First-principles data

1. KYF₄ (R3̄m, no. 166): DFT (PBE) (remark: doubtful) harmonic average of the effective mass of holes over crystal directions 4.375 m0
2. β-GaSe: GW (G0W0@PBE) (remark: doubtful: the step to a band edge, which was taken from another method's bands, may not hold here) calculated band-gap energy 1.6 eV; vs expt.: band gap = 1.98 eV (295 K, optical absorption)
3. AlBAs₂ (R3m, no. 160): optB88-vdW incompressibility 83 GPa
4. ReSSe (P1̄, no. 2), (001)-plane biaxial strain: -2%: PBE+D3(BJ) longest Se–X distance (X = first-shell neighbor) 2.595 angstrom, perpendicular strain ε⊥ along the (001) normal 2.073 %
5. Fe (Fm-3m): PET-OMat-S (machine-learned potential) incompressibility 109 GPa; vs expt.: Fe (α, bcc, Im-3m): bulk modulus = 173 GPa (single crystal, 298 K, derived from measured single-crystal elastic constants)
6. AlCl₃ (C2/m, no. 12), under uniaxial strain of +1% in the [010] direction: PBE0 calculated direct band gap 7.402 eV
7. Ta₂WCN₂ (Amm2, no. 38), (100)-plane biaxial strain: +0.8%: DFT (PBEsol) mean density of states in a window of roughly ±0.2 eV centred on EF 0.060 states/eV per atom, strain-induced change in total energy 3.420 meV per atom, mean in-plane stress σ∥ (positive = tensile) 6.558 GPa
8. C15b Laves phase MgCu₄Sn, under uniaxial strain of -1% in the [110] direction: DFT (PBEsol) calculated band-gap energy 0.0 eV
9. ordered Ta₀.₅Nb₀.₅Co₂ (F4̄3m, no. 216), AFM, alternating (001) planes: DFT (PBEsol) (remark: doubtful) highest spin moment of any atom 0.000 μ_B
10. InAuPdBi (F4̄3m, no. 216): PET-OMat-S (machine-learned potential) formation energy 0.0 eV atom⁻¹
11. MgLa₂O₄ (I4/mmm, no. 139), under uniaxial strain of +0.8% in the [110] direction: DFT (PBE) electron effective mass m* 0.57 m0
12. KLiSnN₂ (P4̄m2, no. 115), (100)-plane biaxial strain: +0.5%: DFT (r2SCAN) volume per atom 17 Å^3/atom